First-principles data

HSE06 gives a (010) slab of TaNb2Mo3 in Amm2 (4.8 Å film) an electronic density of states near the Fermi level (within about 0.2 eV) of 0.533 states/eV per atom. r²SCAN gives a (110) slab of full-Heusler ScAu2Al (9.2 Å film) an electronic density of states near the Fermi level (within about 0.2 eV) of 0.456 states/eV per atom. PBEsol predicts that a film, in (10-10) orientation, of WCr2 (about 8 Å thick) has an electronic density of states near the Fermi level (within about 0.2 eV) of 1.215 states/eV per atom. r²SCAN gives Au3CuIn in Pmmn a lattice constant a of 4.186 Å, a b-axis length of 5.557 Å, a c-axis length of 7.897 Å, a calculated density of 13.91 g/cc, a mean nearest-neighbour distance of 2.682 Å and a minimum nearest-neighbour distance of 2.599 Å. PET-OMat-S (machine-learned potential) gives Nb4Co6GaGe in P-6m2 a ΔE_f of -0.29 eV per atom. r2SCAN+rVV10 predicts that nickel-site molybdenum (Mo(Ni)) in 2H-barium nickel trioxide (25% Mo) has a net magnetic moment of the simulation cell (spin only) of 2 μB and a maximum spin magnetic moment on a single atom of 1.522 μB. HSE06 predicts that CrPd3Cu3 in P63/m (remark: not the ground state) has an electronic density of states near the Fermi level (within about 0.4 eV) of 0.368 states/eV per atom, a spin polarization near the Fermi level of 31.79 % and a maximum spin magnetic moment on a single atom of 3.727 μB. r²SCAN predicts that aluminum-site tin (Sn(Al)) in CuAlSSe in Cc (1 in 10) has a lattice constant a of 7.728 Å, a b-axis length of 7.731 Å, a c-axis length of 6.672 Å, a mean distance between the dopant and its 4 nearest neighbours of 2.643 Å and a relative variation of the volume per atom of 2.079 %. SCC-DFTB+LJ (tight binding) gives a (111) slab of diamond (carbon) (4.1 Å film, hydrogen-capped) a calculated energy band gap of 8.22 eV. Experiment gives bulk C (diamond, Fd-3m) a band gap of 5.5 eV. OFR2 gives As (arsenic) in P-3m1 an electronic density of states near the Fermi level (within about 0.2 eV) of 0.124 states/eV per atom. WC gives ordered Mg0.5Hg0.5Se in Pmn21 a ΔE_f of -0.77 eV per atom. PBEsol+DMFT gives magnesium-site cobalt (Co(Mg)) in AlB2-type magnesium diboride (1 in 8) a maximum PM-phase persistent d-shell moment of 0.267 μB and a maximum instantaneous local moment of a d shell of 1.493 μB.